GGA-PBEsol run on GaTiLa2O6 [P4/mmm], at 20 GPa finished: largest spin moment on one atom = 0.269 μB
EAM (force field) run on FeNi3 [R-3m], (11-20) biaxial strain, ε∥ = +1%, ε⊥ = 0 finished: energy relative to the unstrained cell = 3.558 meV/atom, mean in-plane stress, positive in tension = 5.125 GPa
GGA-PBE run on SiC [Imm2] finished: density = 2.895 g/cm³, mean distance to the nearest neighbour = 1.754 Å, lattice constant a = 3.088 Å, lattice constant b = 5.669 Å, lattice constant c = 5.254 Å, mean distance from the C site to its 4 nearest neighbours = 1.843 Å; vs expt.: SiC (carborundum): density = 3.17 g/cm³
GGA-PBEsol run on ZrHfO4 [P-4m2], (001) biaxial strain, ε∥ = -3%, ε⊥ = 0 finished: energy relative to the unstrained cell = 42.05 meV/atom, mean in-plane stress, positive in tension = -21.36 GPa
GFN1-xTB (tight binding) run on GaInN2 [R-3m], -3.6% biaxial strain in the (0001) plane, other dimensions held finished: energy relative to the unstrained cell = 32.45 meV/atom, mean in-plane stress, positive in tension = -12.46 GPa
GGA-PBE run on AgHgPd2 [C2/m], (010) biaxial strain, ε∥ = +2%, ε⊥ = 0 finished: mean distance to the nearest neighbour = 2.893 Å, shortest distance from Ag to its first shell of neighbours = 2.901 Å, longest distance from Ag to its first shell of neighbours = 2.986 Å
GW (G0W0@LDA) run on MgCl2 [P42/mnm], (001) in-plane biaxial strain of -2% finished: computed band gap = 7.18 eV; vs expt.: unstrained MgCl2 (R-3m): band gap = 9.2 eV
r²SCAN run on Zr5TaC4 [P3m1], at 1.5 GPa finished: lattice constant a = 3.290 Å, lattice constant c = 16.30 Å, density = 7.449 g/cm³, mean distance to the nearest neighbour = 2.246 Å, shortest distance from Zr to its first shell of neighbours = 2.233 Å, longest distance from Zr to its first shell of neighbours = 2.402 Å
GGA-PBEsol run on BiTiBaNaO6 [F-43m], +2% uniaxial strain parallel to [001] finished: computed band gap = 0.54 eV
PBE+D2 run on zincblende CuI finished: volume = 26.3 Å³/atom; vs expt.: volume = 29.08 Å³/atom (diffraction)
PET-OMAD-S+D3(BJ) (machine-learned potential) run on Ba2CsAsBr2 [P-6m2] finished: volume = 37.7 Å³/atom
r²SCAN run on In5YN6 [P-3m1] finished: mean electron mass = 0.12 m_e